Calculated properties

We ran r2SCAN+U on Ni2Co(PO4)2 (space group P21, No. 4) and found that its formation enthalpy is -2.01 eV atom⁻¹. When CaGd2O4(001) surface (space group Pnma, No. 62) is calculated with DFT (r2SCAN), the VBM depth below vacuum is 5.86 eV. When CuHf4N3 (space group R-3m) is calculated with DFT (r2SCAN), the calculated density is 12.95 g/cm^3, the ΔE vs. competing phases is 81 meV/atom, the cohesive energy is 6.94 eV atom⁻¹ and the Fermi-level density of states is 0.25 per eV per atom. When LiNiBi2(0001) surface (space group P-3m1, No. 164) (nonmagnetic calculation) is calculated with DFT (r2SCAN), the E_surf is 0.46 J m⁻². When Rb2Ti6O13 (space group C2/m, No. 12) is calculated with DFT (r2SCAN), the calculated density is 4.05 g/cm^3, the ΔE vs. competing phases is -15 meV/atom and the cohesive energy is 6.35 eV atom⁻¹. When Li2TlBr5(010) surface (space group Cm, No. 8) is calculated with the study of adsorption in HSE06+D4 (starting from r2SCAN+rVV10's structures), the ΔE_ads(CO) at the HSE06-D4 level is -0.40 eV. When Ti6ZnGa (space group Pmm2, No. 25) is calculated with DFT (r2SCAN), the G-modulus is 23 GPa and the Young's modulus E is 64 GPa. When KSr2Si4O10F (space group P-1, No. 2) is calculated with DFT (r2SCAN), the magnetization M is 0.00 μ_B/atom. When yavapaiite-type BaGe(PO4)2 (space group C2/m) is calculated with DFT (r2SCAN), the volume is 13.0 Å^3/atom. Measurements on BaGe(PO4)2 (C2/m) find a volume of 12.95 Å³/atom (293 K, diffraction). We ran r2SCAN+rVV10 on Zr3InN (space group Cmcm, No. 63) and found that its G-modulus is 81 GPa and its Young's modulus E is 204 GPa. When InGa2As3(010) surface (space group Cc, No. 9) is calculated with r2SCAN+rVV10, the VBM depth below vacuum is 5.09 eV. We ran r2SCAN for the defects, against the other code's G0W0 band edges on ZnIn2SnO6 (space group R3, No. 146) and found that its p-type limit of EF − EV(G0W0) is 2.81 eV and its n-type doping limit below the G0W0 CBM is -0.85 eV.